Simulation summary

| crystal | symmetry | system | functional | remark | formation energy [eV/atom] | experiment |
|---|---|---|---|---|---|---|
| SnAuAg | I4/mmm | - | r²SCAN | doubtful: it includes the strain energy of another functional's geometry | -0.06 | - |
| Sr3As4 | Fdd2 | - | r²SCAN | - | -1.16 | - |
| ScGaN2 | P-6m2 | - | GGA-PBEsol | - | -1.10 | - |
| BiSbS3 | Pnma | - | GGA-PBEsol | - | -0.35 | - |
| Pb2ScNbO6 (lead scandium niobate) | Amm2 | - | RPBE | - | -2.23 | - |
| layered hexagonal scandium nitride | - | - | PET-MAD-S 1.6 (machine-learned potential) | - | -2.10 | ScN (Fm-3m): formation enthalpy = -284.5 kJ/mol, or -1.474 eV/atom (single crystal, 298 K) |
| rock-salt ScS | Fm-3m | - | GGA-PBEsol | - | -2.02 | formation enthalpy = -413 kJ/mol (powder, 298 K, mass-loss Knudsen effusion) |
| Cu3Co | Cmme | - | PET-OMat-S (machine-learned potential) | - | 0.08 | - |
| ThO2 | Fm-3m | - | r²SCAN | - | -4.20 | formation enthalpy = -292.6 kcal/mol, or -4.229 eV/atom (298 K) |
| cubic perovskite sodium antimonate | - | - | r²SCAN | - | -1.72 | - |
| ordered Sc0.5Al0.5N | Cm | - | LDA | doubtful: it includes the strain energy of another functional's geometry | -1.92 | - |
| Ti2PbBaO6 | P4mm | - | revTPSS | doubtful: it includes the strain energy of another functional's geometry | -2.72 | - |
| BaGeZr2O6 | Pmm2 | - | GGA-PBEsol | doubtful: it includes the strain energy of another functional's geometry | -2.87 | - |
| SnPbNSb | P3m1 | - | PET-OMat-S (machine-learned potential) | - | 0.20 | - |
| Al10CoMo | R-3 | - | LDA | - | -0.15 | - |
| CdCu2O3 | P3m1 | - | RPBE | - | -0.46 | - |
| ScBaSiH | P-6m2 | - | GGA-PBE | - | -0.44 | - |
| AlBi2ScO6 | R3 | - | PW91 | - | -2.28 | - |
| rocksalt magnesium selenide | - | - | GGA-PBEsol | - | -1.27 | formation enthalpy = -272 kJ/mol (NaCl type (B1), 298 K) |
| SnGeO2 | P4/nmm | - | MACE-MPA-0 (machine-learned potential) | doubtful: it includes the strain energy of another functional's geometry | -1.25 | - |
| ordered Hf0.75Zr0.25S2 | Amm2 | - | r²SCAN | doubtful: it includes the strain energy of another functional's geometry | -1.55 | - |
| macedonite (lead titanate) | - | - | SevenNet-l3i5+D3(BJ) (machine-learned potential) | - | -2.37 | formation enthalpy = -1145.2 kJ/mol (tetragonal, 298 K) |
| CaPb2 | P63/mmc | - | optB88-vdW | - | -0.32 | - |
| Ga4Al3As7 | R3m | - | LDA | - | -0.40 | - |
| WAlGaO6 | P-42_1m | - | revPBE | doubtful: it includes the strain energy of another functional's geometry | -2.07 | - |
| monoclinic Cr3Te4 | - | magnetic ordering: ferromagnetic | optB88-vdW | doubtful: it includes the strain energy of another functional's geometry | -0.12 | - |
| ZnPbMgS3 | P3m1 | - | GGA-PBEsol | - | -0.81 | - |
| α-Ga2O3 | R-3c | - | GGA-PBEsol | - | -1.96 | Ga2O3 (C2/m): formation enthalpy = -1079 kJ/mol |
| SnSiGeC | R3m | - | PET-OMAD-S (machine-learned potential) | - | 0.34 | - |
| WTaCP | P3m1 | - | GGA-PBE | - | 0.13 | - |
| NbTaHfN3 | Imm2 | - | PET-OMat-S (machine-learned potential) | - | -1.26 | - |
| ordered Pd2Ge0.5Si0.5 | P-6m2 | - | GGA-PBEsol | doubtful: it includes the strain energy of another functional's geometry | -0.49 | - |